Calculated properties

Nb6WPd (I4/mmm, No. 139) was studied in SevenNet-0 (machine-learned potential) (remark: without LO-TO splitting), where its highest zone-center phonon equals 192 cm⁻¹.

Within r2SCAN, ScAl3N4 (P-43m, No. 215) is found to have a density of 3.316 g/cm³ and a mean distance to the nearest neighbour of 1.933 Å.

Within HSE06, Ni2GeS4 (Fd-3m, No. 227) (-3% equibiaxial strain in (001)) (remark: doubtful: the cells may differ in a second way, such as a distortion that only some of them made, so their differences needn't come from the stated change) is found to have a volume of 18.6 Å³ per atom.

Within HSE06+D3, bismuth diselenide (BiSe2) (C2/m, No. 12) is found to have a lattice constant a of 16.67 Å, a lattice constant b of 4.159 Å, a lattice constant c of 12.16 Å, a density of 7.290 g/cm³, a mean distance to the nearest neighbour of 2.586 Å and a β of the conventional cell of 127.6 °.

Bi8Te3 (R-3m) (-3% uniaxial strain along [0001]) was studied in r²SCAN+rVV10, where its calculated band gap equals 0.00 eV.

chromium hexafluoride (CrF6) (R-3, No. 148) (under 4 GPa pressure) was studied in HSE06, where its calculated band gap equals 3.08 eV.

α-lead(II) oxide (uniaxial [100] strain of -2%) was studied in rVV10, where its hole mass (harmonic mean over directions) equals 1.968 m_e, its energy relative to the unstrained cell equals 0.091 meV/atom and its uniaxial stress, positive in tension equals -0.078 GPa.

Si2PN3 (P21, No. 4) was studied in PBEsol, where its volume equals 10.7 Å³ per atom.

Cu2GaAlO2Se2 (C2, No. 5) was studied in HSE06 (remark: doubtful), where its calculated band gap equals 0.50 eV.

Mo2Au (I4/mmm) (at 5 GPa) was studied in PBEsol, where its volume equals 15.5 Å³ per atom.

Within TM, Pb2Hg2STe3 (P3m1, No. 156) (remark: doubtful: the gap is so narrow that the bands may be crossed or inverted) is found to have a calculated band gap of 0.05 eV.

Within HSE06, a 2D form of W2S2SeTe (remark: doubtful) is found to have an ionization energy of 5.84 eV.

HgZnSeTe (Pmn21, No. 31) was studied in r2SCAN, where its longest distance from Hg to its first shell of neighbours equals 2.811 Å.

AuHg4 (I4/mmm, No. 139) (same cell size and shape as AuAg4) was studied in PBEsol, where its density of states within about 0.2 eV of the Fermi level equals 0.336 states/eV per atom.

Within PET-OMat-S (machine-learned potential), Hg5Zn2Te7 (R-3m, No. 166) is found to have a formation energy of -0.04 eV per atom.

Sc2ZrNiCu2Al3 (Amm2) (+0.75% biaxial strain in the (100) plane) was studied in r²SCAN+rVV10, where its density of states within about 0.2 eV of the Fermi level equals 0.478 states/eV per atom, its energy relative to the unstrained cell equals 0.142 meV/atom and its mean in-plane stress, positive in tension equals 0.460 GPa.

delta-Al3Ni2 (P-3m1) was studied in PET-OMat-S (machine-learned potential), where its volume equals 13.8 Å³ per atom.

Within PBEsol, BaSnZrTiO6 (P4mm, No. 99) (-2.25% equibiaxial strain in (001)) is found to have a volume of 13.7 Å³ per atom.

Within SOGGA, Cd2Hg3S5 (R3m, No. 160) (uniaxial [1-100] strain of -2.4%) is found to have an energy relative to the unstrained cell of 2.067 meV/atom and a uniaxial stress, positive in tension of -1.036 GPa.

Within GFN1-xTB (tight binding), wurtzite GaAs (P63mc) is found to have a volume of 24.1 Å³ per atom. Measurements on GaAs (F-43m) find a volume of 22.59 Å³/atom (diffraction).

Sc5In4Ge (P4/mmm, No. 123) (+3% equibiaxial strain in (110)) was studied in PET-OMat-S (machine-learned potential), where its energy relative to the unstrained cell equals 11.53 meV/atom and its mean in-plane stress, positive in tension equals 2.660 GPa.

Within PET-OMat-S (machine-learned potential), potassium hexafluoroosmate(V) (KOsF6) (R-3, No. 148) is found to have a volume of 16.3 Å³ per atom. In experiments on it, the volume is 15.14 Å³/atom (diffraction).

Pb2Zr3O8 (C2/m, No. 12) was studied in HSE06, where its calculated smallest direct gap equals 4.553 eV.

Within HSE06+D3(BJ), C14H10N4O4 (P-1, No. 2) (uniaxial [100] strain of -1.6%) is found to have a calculated band gap of 4.23 eV.

Within r2SCAN, lanthanum hexaboride (LaB6) (Pm-3m, No. 221) is found to have a density of states within about 0.4 eV of the Fermi level of 0.134 states/eV per atom, a shear modulus (Hill average) of 140.9 GPa, a Young's modulus (Hill average) of 335.3 GPa, an elastic constant C11 of 491.5 GPa, an elastic constant C12 of 23.69 GPa and an elastic constant C13 of 24.56 GPa. Experimentally, it has a Young's modulus of 479 GPa (CaB6 type), a C11 of 453 GPa and a C12 of 18.2 GPa (single crystal, 300 K, sound velocity).

Within PBEsol, PdNi5 (P-62m, No. 189) is found to have a formation energy of 0.06 eV per atom.

Ba3Bi2As4 (C2/c, No. 15) was studied in PBEsol, where its calculated band gap equals 0.43 eV.

Sc2Al3InN6 (P1, No. 1) (same cell size and shape as Ga2Al3InN6) was studied in PBEsol, where its mean distance to the nearest neighbour equals 1.900 Å and its mean distance from the Sc site to its 4 nearest neighbours equals 2.037 Å.

Within PBEsol, manganese aluminum (MnAl) (Imma, No. 74) (moments aligned ferromagnetically) is found to have a lattice constant a of 2.864 Å, a lattice constant b of 4.111 Å, a lattice constant c of 16.65 Å, a density of 5.552 g/cm³ and a mean distance to the nearest neighbour of 2.465 Å. In the lab, MnAl (τ (L1_0), P4/mmm) shows a density of 5.2 g/cm³.

Within HSE06+BSE, CF5NS2 (P-1, No. 2) (+2% equibiaxial strain in (100)) is found to have a binding energy of the lowest direct exciton of 3.693 eV.

HfRh2Al5 (Cm, No. 8) was studied in r2SCAN, where its density of states within about 0.2 eV of the Fermi level equals 0.442 states/eV per atom.

Within r2SCAN, NiPdAuZn3 (I4/mmm, No. 139) (+1.5% equibiaxial strain in (110)) is found to have a lattice constant a of 3.963 Å, a lattice constant c of 21.24 Å, a density of 11.12 g/cm³, a mean distance to the nearest neighbour of 2.608 Å, a shortest distance from Zn to its first shell of neighbours of 2.502 Å and a longest distance from Zn to its first shell of neighbours of 3.055 Å.